First-principles data

lithium aluminum silicide (LiAlSi) [F-43m] by LDA (remark: doubtful: so small a gap may close between the k-points) → computed VBM–CBM gap 0.02 eV
lanthanum nickel phosphide (LaNi2P2) [I4/mmm] by PET-OMAD-S (machine-learned potential) → polycrystalline shear modulus in the Voigt-Reuss-Hill approximation 67.45 GPa, Hill Young's modulus EH 170.3 GPa, elastic stiffness c11 251.3 GPa, elastic stiffness c12 84.35 GPa, elastic stiffness c13 83.23 GPa, elastic stiffness c33 129.3 GPa
titanium palladium germanide (TiPdGe) [F-43m] by PET-OMat-S+D3(BJ) (machine-learned potential) → E_f -0.61 eV/atom
hafnium zirconium molybdenum nitride (HfZrMo2N4) [P4/mmm] by PBEsol → average volume per atom 10.7 Å3/atom
rock-salt hafnium carbide [Fm-3m], uniaxially strained by +1.5% along [001] by PBE → DOS near EF (about ±0.2 eV) 0.142 states/eV per atom, ħω_p (directional average) 3.533 eV, ħω_p,ab 3.510 eV, free-carrier plasma energy in the c direction 3.579 eV, (ρλ)_avg over directions 27.61 10⁻¹⁶ Ω m², ρ0λ within the basal plane 28.23 10⁻¹⁶ Ω m²
cubic lutetium dihydride, pressure: 4 GPa by PBE → computed VBM–CBM gap 0.00 eV [measured: LuH2 (Fm-3m) at ambient pressure: band gap = 0 eV (a metal, no gap)]
GeSiC2 [P-4m2], uniaxially strained by +1% along [001] by PBE → hole conductivity effective mass (directional harmonic mean) 0.412 m0
MgZnSSe [Pmm2] by PBEsol → average volume per atom 22.4 Å3/atom
AuCuIn [F-43m] by PBEsol → DOS near EF (about ±0.2 eV) 0.395 states/eV per atom, Fermi velocity averaged over the Fermi surface 10.96 10⁵ m/s, elastic stiffness c11 96.02 GPa, elastic stiffness c12 100.3 GPa, elastic stiffness c44 -1.74 GPa, ħω_p (directional average) 8.236 eV
CoSn [Pm-3m] by r2SCAN (remark: doubtful) → Fermi velocity averaged over the Fermi surface 6.486 10⁵ m/s
NiCuAl2 intermetallic [P-6m2] by LDA → average volume per atom 12.4 Å3/atom
cadmium zinc selenide (Cd2ZnSe3) [I-4m2] by PBE → lowest ω_opt(Γ) (< 0 if imaginary) 40.20 cm-1
lithium zinc phosphide [F-43m] by LDA (VWN) → hole conductivity effective mass (directional harmonic mean) 0.213 m0
A15 Ta3Au [Pm-3n] by PBEsol → D_calc 17.71 g/cm^3, average nearest-neighbour interatomic distance 2.665 angstrom, lattice parameter a 5.176 angstrom, mean distance between the gold site and the 12 closest atoms 2.894 angstrom [measured: a = 5.22 Å (diffraction)]
SiSn [P63mc], (0001)-plane biaxial strain: +2.25% by PET-OMAD-S (machine-learned potential) → average volume per atom 27.8 Å3/atom
hexagonal close-packed rhenium by LAK → DOS near EF (about ±0.2 eV) 0.765 states/eV per atom, Fermi velocity averaged over the Fermi surface 5.659 10⁵ m/s
TiCuAl intermetallic [F-43m] by LDA → E_f -0.20 eV/atom
titanium niobium nitride (TiNb2N3) [P-6m2] by LDA → DOS near EF (about ±0.2 eV) 0.394 states/eV per atom
niobium ruthenium silicide (NbRuSi) [F-43m], same cell size and shape as VRuSi by r2SCAN (remark: doubtful) → room-temperature resistivity 60.6 μΩ·cm
wurtzite copper iodide [P63mc] by PET-OMAD-S (machine-learned potential) → average volume per atom 26.4 Å3/atom [measured: volume = 28.51 Å³/atom (diffraction)]
rock-salt tantalum carbide [Fm-3m], pressure: 7.5 GPa by PET-OMAD-S (machine-learned potential) → average volume per atom 10.7 Å3/atom [measured: TaC (Fm-3m) at ambient pressure: volume = 11.04 Å³/atom (diffraction)]
Be [P63/mmc] by r2SCAN → ρλ along the c-axis 23.21 10⁻¹⁶ Ω m²
3C-silicon carbide, (001)-plane biaxial strain: -1.2% by MEAM (force field) → average volume per atom 10.2 Å3/atom [measured: unstrained SiC (F-43m): volume = 10.35 Å³/atom (diffraction)]
Ca3GeP [Pm-3m] by PBE → average volume per atom 31.3 Å3/atom